Simulation summary

Q: What does r2SCAN give for orthorhombic CdHgTe<sub>2</sub> [Pmc2<sub>1</sub>, No. 26]?
A: The volume is 35.4 Å3/atom.

Q: What does PBEsol give for K2PtH4 [I4/mmm]?
A: The volume is 17.6 Å3/atom.

Q: What does PET-OMat-S (machine-learned potential) give for tetragonal YIrCoSi<sub>2</sub> [I-4m2, No. 119]?
A: The volume is 15.7 Å3/atom.

Task: estimate the PBE result for monoclinic Ni<sub>3</sub>Sn<sub>4</sub> [C2/m, No. 12].
Answer: volume 18.3 Å3/atom
In experiments on Ni3Sn4 (C2/m), the volume is 17.86 Å³/atom (diffraction).